filled skutterudite LaFe₄Sb₁₂ by rVV10 → site-resolved spin magnetic moment of Fe 0.35 Bohr magnetons
pyrite FeS₂ (Pa-3) by vdW-DF-cx → site-resolved spin magnetic moment of Fe 0.00 Bohr magnetons
kagome Fe3Sn2 (R-3m) by optB86b-vdW → site-resolved spin magnetic moment of Fe 2.12 Bohr magnetons [experiment: ordered moment = 2.02 μB (rhombohedral, for Fe, 4.2 K)]
hexagonal Fe₂BP₃O₁₂ (P6₃/m) by DFT-PBEsol → site-resolved spin magnetic moment of Fe 3.73 Bohr magnetons
L12 FeNi₃ by DFT-r2SCAN → site-resolved spin magnetic moment of Fe 3.19 Bohr magnetons, site-resolved spin magnetic moment of Ni 0.81 Bohr magnetons [experiment: ordered moment = 3.1 μB (single crystal, for Fe, 300 K, atomically ordered, neutron scattering), ordered moment = 0.62 μB (Cu3Au type, for Ni, ordered, neutron diffraction)]
szomolnokite (FeSO₄·H₂O) (C2/c) by r2SCAN+D3 (remark: D3 may have made this false) → site-resolved spin magnetic moment of Fe 3.41 Bohr magnetons
yttrium iron garnet (Y₃Fe₅O₁₂) by PBE+D3 → site-resolved spin magnetic moment of Fe 3.51 Bohr magnetons [experiment: ordered moment = 3.75 μB (garnet, for Fe, octahedral (a) site, polarized neutron diffraction)]
trigonal RbFeMo₂O₈ (P-3m1) by PBE+D3 (remark: D3 may have made this false) → site-resolved spin magnetic moment of Fe 3.77 Bohr magnetons [experiment: RbFeMo2O8 (P-3): ordered moment = 3.9 μB (for Fe)]
triclinic FeGe(OH)₆ (P1) by PBE0 → site-resolved spin magnetic moment of Fe 3.53 Bohr magnetons
beta-FeB (Pnma) by HSEsol → site-resolved spin magnetic moment of Fe 2.87 Bohr magnetons [experiment: ordered moment = 1.1 μB (for Fe, 4 K, magnetisation)]
cubic Fe₂CoGa (F-43m) by DFT-HSE06 → site-resolved spin magnetic moment of Fe 3.23 Bohr magnetons, site-resolved spin magnetic moment of Co 1.90 Bohr magnetons
cubanite (CuFe₂S₃) (Pnma) by DFT-r2SCAN → site-resolved spin magnetic moment of Fe 3.24 Bohr magnetons [experiment: ordered moment = 3.2 μB (for Fe, roughly)]
NdFeO3 (Pnma) by r2SCAN+rVV10 (remark: 4f moments left out) → site-resolved spin magnetic moment of Fe 3.79 Bohr magnetons [experiment: ordered moment = 4.57 μB (orthorhombic perovskite, powder, for Fe, neutron diffraction)]
hexagonal PbFe₁₂O₁₉ (P6₃/mmc) by LAK → site-resolved spin magnetic moment of Fe 3.92 Bohr magnetons, site-resolved spin magnetic moment of O 0.44 Bohr magnetons
monoclinic FeTe₂O₅Br (P2₁/c) by RPBE (remark: it relaxed far from the starting structure) → site-resolved spin magnetic moment of Fe 3.63 Bohr magnetons [experiment: ordered moment = 4.02 μB (single crystal, for Fe, amplitude of incommensurate modulated moment, combined 1.8 K and 5 K data, neutron diffraction)]
orthorhombic FeOCl (Pmmn) by DFT-PBE → site-resolved spin magnetic moment of Fe 3.42 Bohr magnetons
cubic Fe₂MnGa (Fm-3m) by RPBE → site-resolved spin magnetic moment of Fe 0.00 Bohr magnetons, site-resolved spin magnetic moment of Mn 2.41 Bohr magnetons
hexagonal SrFe₁₂O₁₉ (P6₃/mmc) by r2SCAN+rVV10 → site-resolved spin magnetic moment of Fe 3.82 Bohr magnetons, site-resolved spin magnetic moment of O 0.42 Bohr magnetons
filled skutterudite PrFe₄P₁₂ by vdW-DF3-opt2 (remark: 4f moments left out) → site-resolved spin magnetic moment of Fe 0.00 Bohr magnetons
orthorhombic KFeO₂ (Pbca) by DFT (LDA) → site-resolved spin magnetic moment of Fe 2.90 Bohr magnetons [experiment: ordered moment = 3.91 μB (for Fe)]
full-Heusler Fe₂MnSi by DFT-HSE06 → site-resolved spin magnetic moment of Fe 2.64 Bohr magnetons, site-resolved spin magnetic moment of Mn 3.78 Bohr magnetons [experiment: ordered moment = 2.3 μB (L2_1 full Heusler, for Mn, neutron diffraction)]
CuAl2-type FeGe₂ by rev-vdW-DF2 → site-resolved spin magnetic moment of Fe 1.36 Bohr magnetons [experiment: ordered moment = 1 μB (for Fe, 4.2 K, approximate)]
berthierite (FeSb2S4) (Pnma) by AM05 → site-resolved spin magnetic moment of Fe 0.00 Bohr magnetons
orthorhombic NaFeO₂ (Pna2₁) by r2SCAN+D4 → site-resolved spin magnetic moment of Fe 3.55 Bohr magnetons [experiment: ordered moment = 4.2 μB (β, for Fe, 290 K)]